Calculated properties

formula	symmetry	system	functional	remark	calculated band gap [eV]	observed
CsCuBr₃ (cesium copper tribromide)	C222₁, #20	-1.5% isotropic strain within the (010) plane	r²SCAN	-	0.30	unstrained CsCuBr3 (orthorhombic, face-sharing octahedral dimers, C2221): band gap 1.8 eV (powder, 300 K, diffuse reflectance UV-Vis)
Sb2SeTe2	R3m	-	HSE	-	0.65	Sb2SeTe2 (R-3m): band gap 0.34 eV (296 K, optical transmission)
HfZrSiGe	Pmm2	on the lattice of HfTiSiGe	GGA-PBE	-	0.00	-
SnZnO₂	Pm, #6	under an applied pressure of 1.5 GPa	HSE	-	0.94	-
Ba₂ZrTiO₆	P4/mmm, #123	+1% uniaxial deformation along [001]	HSE	-	3.68	unstrained Ba2ZrTiO6 (alloy, Pm-3m): band gap 3.3 eV (diffuse reflectance)
W₂MoReS₈	Imm2, #44	-	GFN1-xTB (tight binding)	doubtful: it relaxed to a cell whose proportions differ from the given one's by over 8%	0.00	-
HfO2	Pca21	+1% biaxial strain in the (001) plane	HSE	-	6.05	HfO2 (phase not stated): band gap 6.0 eV (gate oxide)
CoSnS₃	R3c, #161	spin-polarized, FM	GGA-PBEsol	-	0.00	-
cubic LaAlO3	Pm-3m	+3% uniaxial strain along [110]	WC	-	3.06	unstrained LaAlO3 (R-3c): band gap 5.6 eV (single crystal, optical measurement)
SnZnSe₂	-	ultrathin sheet	PBE0@PBE	-	2.71	-
alpha-tungsten trioxide	P4/nmm, #129	-	GW (G0W0@PBE)	-	1.12	WO3 (phase not stated): band gap 2.8 eV (orthorhombic)
SnWO₅	Pm, #6	-1.2% uniaxial deformation along [100]	GGA-PBEsol	doubtful: the gap is so narrow that the bands may be crossed or inverted	0.14	-